At the r2SCAN+SOC level, Ga₇P₄Sb₃ (R3m, #160) shows a theoretical bandgap of 0.00 eV.

At the r2SCAN50 level, Hf₂PbSiO₈ (Cmm2, #35) shows a theoretical bandgap of 6.30 eV.

At the r2SCAN+D3(BJ)-ATM level, Ag₂VPO₆ (C2/m, #12) shows a theoretical bandgap of 1.99 eV.

According to HSE06, Pd₂Cl₃F₅ (Cm, #8) has a theoretical bandgap of 1.31 eV.

According to HSE06, the lanthanum yttrium scandium sulfide La₃YSc₄S₁₂ (Pm, #6) has a theoretical bandgap of 2.80 eV.

According to WC, TaSn intermetallic (Cmmm, #65) has a theoretical bandgap of 0.00 eV.

According to vdW-DF3-opt1, Sr2Ir2GaSi (P4mm) has a theoretical bandgap of 0.00 eV.

In experiments on LiInSe2 (Pna21), the band gap is 2.83 eV (300 K, UV-vis-NIR transmission). According to r2SCAN50, the lithium indium selenide LiInSe₂ (P-4m2, #115) has a theoretical bandgap of 4.77 eV.

According to HSE06, Y₄AsS₃ (I4/mmm, #139) (lattice fixed to that of Y₄SbS₃) has a theoretical bandgap of 0.00 eV.

According to r²SCAN, the francium bromide FrBr₂ (C2/m, #12) has a theoretical bandgap of 2.22 eV.

In experiments on ZrB (cubic, Fm-3m), the band gap is 0 eV (a metal, no gap). According to r2SCAN-L, the zirconium boride ZrB (Cmcm, #63) has a theoretical bandgap of 0.00 eV.

According to BLYP, the strontium mercury fluoride SrHgF₄ (P4/mmm, #123) (lattice fixed to that of CaHgF₄) has a theoretical bandgap of 2.81 eV.